compound & space group & system & theory & calculated widest gap in the density of states around E$_F$ [eV] & calculated gap between the highest occupied and lowest unoccupied levels [eV] & lab value \\
\hline
chalcopyrite CuGaTe2 & I-42d & - & r2SCAN & 0.540 & 0.540 & band gap = 1.24 eV (chalcopyrite) \\
GaAl$_2$BN$_4$ & Fmm2, #42 & neutral B-on-Ga antisite defect, 32-atom simulation cell & HSE06@PBE & 3.477 & 3.477 & - \\
Li$_3$CrO$_4$ & Pmn2$_1$, #31 & F substituting for O (site 2 of 3), 6.25% F-doped & AM05 & 2.562 & 0.000 & - \\
antifluorite Mg2Ge & Fm-3m & - & PBE0 & 1.182 & 1.182 & band gap = 0.54 eV (polycrystal) \\